CdP4 (P2_1/c, no. 14) by PBE -> theoretical lowest direct bandgap 0.415 eV [observed: band gap 1.15 eV (monoclinic, polycrystal, thermal gap from electrical measurements, resistivity and Hall constant)]
Cu2AlGaO4 (P-3m1, no. 164) by PBE0 -> theoretical lowest direct bandgap 4.541 eV
Zn2SSe (R3m) by optB86b-vdW+U -> theoretical lowest direct bandgap 1.907 eV
SrFCl (P4/nmm, no. 129) by HSE06@PBE -> theoretical lowest direct bandgap 7.278 eV
Ga4P3As (Amm2, no. 38), at 1.5 GPa by PBE0@PBE -> theoretical lowest direct bandgap 2.741 eV
wurtzite InN (P6_3mc, no. 186) by HSE06 -> theoretical lowest direct bandgap 0.567 eV [observed: band gap 0.7 eV (300 K, direct)]
rock-salt MgS, (001) biaxial strain, ε_∥ = +2%, ε_⊥ = 0 by GLLB-SC -> theoretical lowest direct bandgap 6.006 eV
high quartz (SiO2), -1.5% [0001] uniaxial strain by PW91 -> theoretical lowest direct bandgap 5.873 eV [observed: unstrained SiO2 (P42/mnm): optical gap 8.75 eV (single crystal, 290 K, optical absorption threshold)]